* BaRh (Cmcm, no. 63): r2SCAN mean atomic volume 30 Å^3/atom
* CdBeS2 (Pna2_1, no. 33): r2SCAN+rVV10 mean atomic volume 19 Å^3/atom
* HeMo54 (P-4m2), no spin: r2SCAN mean atomic volume 15 Å^3/atom
* LaCu (Cmcm, no. 63): r2SCAN mean atomic volume 25 Å^3/atom
* ZnScGaO4 (R3m, no. 160): r2SCAN mean atomic volume 11 Å^3/atom
* ScNiBN (P4/nmm, no. 129): r2SCAN mean atomic volume 10 Å^3/atom
* Ir3Sn7 (Im-3m, no. 229): r2SCAN mean atomic volume 21 Å^3/atom [expt.: volume = 20.45 Å³/atom (diffraction)]
* Mg2HgS3 (Fdd2, no. 43): LDA mean atomic volume 23 Å^3/atom
* Sr2Zn2As3 (C2/m, no. 12): r2SCAN mean atomic volume 24 Å^3/atom [expt.: volume = 23.86 Å³/atom (173 K, diffraction)]
* PdSbAs (P2_13, no. 198): r2SCAN+rVV10 mean atomic volume 20 Å^3/atom
* SmSI-type hafnium nitride chloride: r2SCAN+rVV10 mean atomic volume 17 Å^3/atom
* TbBiCl6 (C2, no. 5): r2SCAN+rVV10 mean atomic volume 31 Å^3/atom
* Cd3BeTe4 (I-42m, no. 121): r2SCAN+rVV10 mean atomic volume 31 Å^3/atom
* W3Fe3C (Fd-3m): r2SCAN mean atomic volume 12 Å^3/atom
* Cd5SeS4 (Cmc21): r2SCAN mean atomic volume 26 Å^3/atom
* Ba5Zn2 (C2/c, no. 15): r2SCAN+rVV10 mean atomic volume 46 Å^3/atom
* Mg2GeSiN4 (Pmn2_1, no. 31): HSE06 mean atomic volume 11 Å^3/atom
* CdSnGeAsP (P1): r2SCAN mean atomic volume 24 Å^3/atom
* CePdBi (F-43m): r2SCAN+rVV10 mean atomic volume 27 Å^3/atom
* Na2ZnS2 (Ibam, no. 72): r2SCAN+rVV10 mean atomic volume 20 Å^3/atom
* kesterite Ag2ZnSiS4: HSE06+D3 mean atomic volume 20 Å^3/atom
* wurtzite zinc selenide (P6_3mc, no. 186): r2SCANh mean atomic volume 23 Å^3/atom [expt.: volume = 22.39 Å³/atom (diffraction)]
* CrSe2 (P-3m1): r2SCAN+rVV10 mean atomic volume 20 Å^3/atom
* Th2CN (R-3m, no. 166): r2SCAN+rVV10 mean atomic volume 18 Å^3/atom